{"compound": "Pr2O3", "space_group": "R-3c", "method": "DFT-r2SCAN", "volume per atom [Å3/atom]": 17, "measured": "Pr2O3 (P321): volume = 15.40 Å³/atom (diffraction)"}
{"compound": "CaN", "space_group": "R-3m", "method": "DFT-r2SCAN", "volume per atom [Å3/atom]": 16}
{"compound": "Cl₆KMn₄N", "space_group": "P3", "method": "r²SCAN+U", "volume per atom [Å3/atom]": 25}
{"compound": "scheelite-type LuO₄V", "method": "DFT-PBE", "volume per atom [Å3/atom]": 12, "measured": "LuO4V (I41/amd): volume = 12.80 Å³/atom (298 K, diffraction)"}
{"compound": "AcCl₃", "space_group": "P6₃/m", "method": "r²SCAN+rVV10", "volume per atom [Å3/atom]": 29, "measured": "volume = 28.74 Å³/atom (diffraction)"}
{"compound": "Cl₄MgMn", "space_group": "P2/m", "method": "r²SCAN+U", "volume per atom [Å3/atom]": 24}
{"compound": "CaB2C6", "space_group": "Cmmm", "method": "DFT-r2SCAN", "volume per atom [Å3/atom]": 12}
{"compound": "AlCoF₆", "space_group": "Cmm2", "method": "r²SCAN+U", "volume per atom [Å3/atom]": 13}
{"compound": "Ba₂CeO₆Sb", "space_group": "C2/m", "method": "DFT-r2SCAN", "volume per atom [Å3/atom]": 16}
{"compound": "O₅V₂", "space_group": "P4/nmm", "method": "DFT-r2SCAN", "volume per atom [Å3/atom]": 13, "measured": "O5V2 (Pmmn): volume = 12.65 Å³/atom (diffraction)"}
{"compound": "Cl₂H₂Si", "space_group": "Cmcm", "method": "r²SCAN+D4", "volume per atom [Å3/atom]": 21}
{"compound": "Na2ZnSnSe4", "space_group": "I-4", "method": "r²SCAN+rVV10", "volume per atom [Å3/atom]": 27}
{"compound": "MgMoO₆Sr₂", "space_group": "I4/m", "method": "DFT-PBE", "volume per atom [Å3/atom]": 13, "measured": "MgMoO6Sr2 (P-1): volume = 12.27 Å³/atom (diffraction)"}
{"compound": "CdLuPt₂", "space_group": "Fm-3m", "method": "DFT-r2SCAN", "volume per atom [Å3/atom]": 18}
{"compound": "B₃Mn₂V", "space_group": "Cmcm", "method": "DFT-r2SCAN", "volume per atom [Å3/atom]": 9}
{"compound": "AlH₆LiMg", "space_group": "P-42₁m", "method": "DFT-r2SCAN", "volume per atom [Å3/atom]": 9}
{"compound": "orthorhombic SiP2", "space_group": "Pbam", "method": "DFT-r2SCAN", "volume per atom [Å3/atom]": 22, "measured": "SiP2 (Pa-3): volume = 15.28 Å³/atom (diffraction)"}
{"compound": "BrK₃O", "space_group": "Pm-3m", "method": "r²SCAN+rVV10", "volume per atom [Å3/atom]": 27}
{"compound": "As₄Te₃", "space_group": "R-3m", "method": "r²SCAN+rVV10", "volume per atom [Å3/atom]": 26}
{"compound": "H₈MnPu", "space_group": "P-4n2", "method": "DFT-r2SCAN", "volume per atom [Å3/atom]": 7}
{"compound": "Sb₂U", "space_group": "P4/nmm", "method": "r²SCAN+rVV10", "volume per atom [Å3/atom]": 27, "measured": "volume = 26.59 Å³/atom (diffraction)"}
{"compound": "VSi2", "space_group": "Fddd", "method": "DFT-r2SCAN", "volume per atom [Å3/atom]": 13, "measured": "VSi2 (P6422): volume = 12.82 Å³/atom (diffraction)"}
{"compound": "O₆OsRbSc", "space_group": "P312", "method": "DFT-r2SCAN", "volume per atom [Å3/atom]": 17}
{"compound": "Rb(HF)F·H₂O", "space_group": "Cc", "method": "r²SCAN+rVV10", "volume per atom [Å3/atom]": 12}
{"compound": "NiTl₂Y", "space_group": "Cmcm", "method": "DFT-r2SCAN", "volume per atom [Å3/atom]": 21}
{"compound": "CsCoCl3", "space_group": "P63/mmc", "method": "r²SCAN+rVV10", "volume per atom [Å3/atom]": 26, "measured": "volume = 27.09 Å³/atom (diffraction)"}
{"compound": "Mn₃Ni₂O₁₂Ti₃", "space_group": "R3", "method": "r²SCAN+U", "volume per atom [Å3/atom]": 10}
{"compound": "CCdN₂", "space_group": "R-3m", "method": "DFT-r2SCAN", "volume per atom [Å3/atom]": 13, "measured": "volume = 13.10 Å³/atom (diffraction)"}
{"compound": "(SO2)(SOF2)", "space_group": "P-1", "method": "r²SCAN+D4", "volume per atom [Å3/atom]": 17}
{"compound": "CsI₄Mo", "space_group": "C2/m", "method": "r²SCAN+rVV10", "volume per atom [Å3/atom]": 43}
{"compound": "LaMn2SiC", "space_group": "Cmcm", "method": "DFT-r2SCAN", "volume per atom [Å3/atom]": 16}
{"compound": "Cr₄S₇SeZn₂", "space_group": "R3m", "method": "DFT-r2SCAN", "volume per atom [Å3/atom]": 18}